First-principles data

Crystal, Space group, Case, Method, Remark, Result, lab value
MnHfO₄, #13, -, r²SCAN, not the ground state, largest on-site spin moment 2.574 μ_B, -
FePO₄ (iron phosphate), #20, -, vdW-DF2, not the ground state, largest on-site spin moment 3.940 μ_B, "FePO4 (Pnma): ordered moment 4.15 μB (for Fe, at 2 K, by neutron diffraction, on a powder)"
ReRb₂Cl₆, #225, -, HSEsol, not the ground state, largest on-site spin moment 2.103 μ_B, -
ZrCoHg, P-62m, -, GGA-PBEsol, doubtful, largest on-site spin moment 0.377 μ_B, -
Zn₄Mg₂SeTe₅, #156, "neutral zinc-on-tellurium antisite (ZnTe) (site 5 of 5), 36 atoms/cell", r²SCAN, -, largest on-site spin moment 0.215 μ_B, -
UKF₆, #148, "(11-20) facet, 11.5 Å thick film", PBEsol+SOC, -, largest on-site spin moment 0.830 μ_B; highest atom-resolved orbital moment m_L in absolute value 0.899 μ_B, -
FeLaBaO₄, #107, "(100) facet, 3.8 Å thick film", r²SCAN, -, largest on-site spin moment 3.755 μ_B, -
RuLa₂LiO₆, #12, -, PBEsol+SOC, "not the ground state; doubtful: the moment doesn't fit the electron count, so bands are partly filled on this k-mesh", largest on-site spin moment 1.877 μ_B; highest atom-resolved orbital moment m_L in absolute value 0.024 μ_B, "RuLa2LiO6 (P21/c): ordered moment 2.2 μB (for Ru, give or take 0.2, by neutron diffraction)"
MnMgTe₂, #115, -, WC, not the ground state, largest on-site spin moment 4.214 μ_B, -
Mg3Tb, Fm-3m, -, v2-sregTM, -, largest on-site spin moment 5.666 μ_B, -
VO₂ (vanadium dioxide), #63, -, HSE, -, largest on-site spin moment 1.598 μ_B, -
Sn₄MnTe₅, #79, -, r2SCAN0, -, largest on-site spin moment 4.572 μ_B, -
double perovskite ZnUBa₂O₆, -, "vanadium substituting for uranium, 1 in every 4 substituted", GGA-PBEsol, -, largest on-site spin moment 0.043 μ_B, -
double perovskite TiNiLa₂O₆, -, -, r2SCAN+rVV10, -, largest on-site spin moment 1.660 μ_B, "ordered moment 2.05 μB (for Ni, 1.5 K, neutron powder diffraction)"
Sn₂CoCe₂La₄, #38, -, r²SCAN, -, largest on-site spin moment 0.859 μ_B, -
VZrO₄, #13, -, r²SCAN, -, largest on-site spin moment 0.828 μ_B, -
La2CoNiO6, R-3, "(11-20) surface, 5.4 Å film", HSE, -, largest on-site spin moment 1.767 μ_B, -
In₄Ag₈YCe₃, #221, -, GGA-PBEsol, -, "largest on-site spin moment 0.534 μ_B; E_mix (ref. CeAg₂In and YAg₂In, both Fm-3m) 5.496 meV per atom", -
VZrHf₂Se₈, #10, -, HSEsol, -, largest on-site spin moment 1.786 μ_B, -
ReLa₂LiO₆, #14, "(010) facet, 8.5 Å thick film", r²SCAN, "doubtful: differences from other cells or methods may come from unequal k-meshes, smearings or other settings", largest on-site spin moment 1.049 μ_B, -
Mn₂MgO₈, -, "tungsten substituting for manganese (WMn) in a sheet, 1 in every 6 substituted", r2SCAN+rVV10, "doubtful: the run may have ended in a false, metastable or unconverged electronic or spin state", largest on-site spin moment 0.436 μ_B, -
EuHBr (europium hydride bromide), #129, "(100) facet, 4.1 Å thick film", HISS, -, largest on-site spin moment 6.810 μ_B, -
IrRb₄O₄, #87, "(100) facet, 12.2 Å thick film", GGA-PBEsol, not the ground state, largest on-site spin moment 1.247 μ_B, -
CsRbCdNiF6, F-43m, -, LDA+U, not the ground state, "largest on-site spin moment 1.773 μ_B; E_mix (ref. Rb₂CdNiF₆ and Cs₂CdNiF₆, both Fm-3m) 2.225 meV per atom", -
NiZnMg₂O₄, #6, -, AM05+U, -, largest on-site spin moment 1.761 μ_B, -
VZnLa₂O₆, #148, -, Hartree-Fock, -, largest on-site spin moment 0.995 μ_B, -
Np₂NSb, #166, "(11-20) facet, 6.7 Å thick film", GGA-PBEsol, doubtful: the result may have an error that comes from the set-up or the analysis, largest on-site spin moment 2.991 μ_B, -
CrTl₂NaCl₆, #164, -, r²SCAN, -, largest on-site spin moment 2.818 μ_B, -
TaScSr₂O₆, #12, "rhenium substituting for tantalum (ReTa), 1 in every 4 substituted", GGA-PBEsol, doubtful: two programs disagree under PBEsol, largest on-site spin moment 0.939 μ_B, -
FeBiLa₂O₆, #146, -, mTASK, -, largest on-site spin moment 4.274 μ_B, -
MnSc₂Mg₂S₆, -, "(110) surface slab, film thickness ~10 Å, plane indexed on the ordered lattice", BLYP, -, largest on-site spin moment 4.354 μ_B, -
trirutile nickel tantalate, -, -, MS-B86bl, -, largest on-site spin moment 1.659 μ_B, "ordered moment 1.93 μB (for Ni, at 2 K, by neutron diffraction, on a powder)"